Sr2NbRuO6 (I4/m) was studied in r2SCAN, where its net spin moment equals 0.10 Bohr magnetons per atom.
Within PBEsol, FePtPdNi (Pmmm) (+3% biaxial strain in the (001) plane) is found to have a net spin moment of 1.17 Bohr magnetons per atom.
Within PBE+U, sodium hexafluorocobaltate(III) (P2$_1$/c, monoclinic) is found to have a net spin moment of 0.40 Bohr magnetons per atom.
layered LiNiO2 (R-3m) (+1.6% biaxial strain in the (0001) plane) was studied in revPBE, where its net spin moment equals 0.25 Bohr magnetons per atom.
VCl3 (R-3) (at 6 GPa) was studied in rSCAN, where its net spin moment equals 0.50 Bohr magnetons per atom.
La$_2$RuAlO$_6$ (P4/mmm, tetragonal) (at 6 GPa) was studied in PBEsol, where its net spin moment equals 0.02 Bohr magnetons per atom.
Within PBEsol, CoIn$_2$TiO$_6$ (P-6m2, hexagonal) is found to have a net spin moment of 0.12 Bohr magnetons per atom.
HfNbCrN$_3$ (P3m1, trigonal) (+2% uniaxial strain along [0001]) was studied in PBE, where its net spin moment equals 0.39 Bohr magnetons per atom.
Cs$_2$Mg$_5$V$_2$Sn (I4/mmm, tetragonal) was studied in PBE, where its net spin moment equals 0.00 Bohr magnetons per atom.
FeCoPtNi (Pmm2, orthorhombic) was studied in PBE, where its net spin moment equals 1.37 Bohr magnetons per atom. When FeCoPtNi (alloy, Fm-3m) is measured, the saturation moment per atom is 1.452 μB (50 K, isothermal magnetization).
Within PBE, Li$_2$MnTa$_3$O$_8$ (R3m, rhombohedral) (+3% uniaxial strain along [0001], other dimensions held) is found to have a net spin moment of 0.33 Bohr magnetons per atom.
Eu$_3$Ga$_2$P$_4$ (C2/c, monoclinic) was studied in PBE+U, where its net spin moment equals 2.33 Bohr magnetons per atom.
Hf2RuTiO8 (C222) was studied in PBEsol, where its net spin moment equals 0.17 Bohr magnetons per atom.
Within HSE06, hexagonal barium vanadium sulfide (P6$_3$/mmc, hexagonal) is found to have a net spin moment of 0.20 Bohr magnetons per atom.
Within PBEsol, Fe$_2$Pt$_3$Ni$_3$ (P4mm, tetragonal) is found to have a net spin moment of 1.15 Bohr magnetons per atom.
Pd$_2$Co$_3$ (R-3m, rhombohedral) (+0.8% biaxial strain in the (001) plane) was studied in PBEsol, where its net spin moment equals 1.19 Bohr magnetons per atom.